Simulation summary

MgAg3 in Cmmm
functional: PET-OMAD-S (machine-learned potential)
atomic volume: 17 Å³/atom
measured: MgAg3 (Pm-3m): volume = 17.34 Å³/atom (diffraction)

Sb2OSe2 in P4/nmm
functional: SevenNet-0+D3(BJ) (machine-learned potential)
atomic volume: 22 Å³/atom

Pb3HgTe4 in R3m
functional: r²SCAN
atomic volume: 44 Å³/atom

InCu3O2 in R-3m, #166
functional: LDA
atomic volume: 15 Å³/atom

Ga4C in P-43m
functional: r²SCAN
atomic volume: 16 Å³/atom

Sc2O3 in P-4m2
functional: rigid-ion Morse (force field)
atomic volume: 14 Å³/atom
measured: Sc2O3 (Ia-3): volume = 11.80 Å³/atom (diffraction)

ordered Sc0.8Al0.2N in R-3m, #166, uniaxial [0001] strain of +1.2%
functional: PET-MAD-S 1.6 (machine-learned potential)
atomic volume: 11 Å³/atom

PbBr2 (lead bromide) in Cmce, #64
functional: LDA
remark: doubtful: a label or description may not fit the structure that was computed
atomic volume: 33 Å³/atom
measured: PbBr2 (Pnma): volume = 30.34 Å³/atom (diffraction)

GdFePt in Imma, #74, (001) in-plane biaxial strain of -1.2%
functional: PET-OMat-S (machine-learned potential)
atomic volume: 18 Å³/atom

TiNb3C2N2 in P3m1, #156, (0001) in-plane biaxial strain of +0.5%
functional: PBE
atomic volume: 11 Å³/atom

CoAg2 in Fm-3m, #225
functional: SevenNet-0 (machine-learned potential)
atomic volume: 18 Å³/atom

ordered PtGe0.5Si0.5 in Pmc21, #26
functional: MACE-MPA-0 (machine-learned potential)
atomic volume: 16 Å³/atom

Ta2NbC3 in P-6
functional: PET-OMat-S (machine-learned potential)
atomic volume: 12 Å³/atom

rock-salt cadmium telluride in Fm-3m, #225
functional: r²SCAN
atomic volume: 28 Å³/atom
measured: CdTe (F-43m): volume = 34.01 Å³/atom (diffraction)

TiSiC2 in P63mc
functional: PBE
atomic volume: 12 Å³/atom

Cu in Fm-3m
functional: PBE
atomic volume: 12 Å³/atom
measured: volume = 11.83 Å³/atom (diffraction)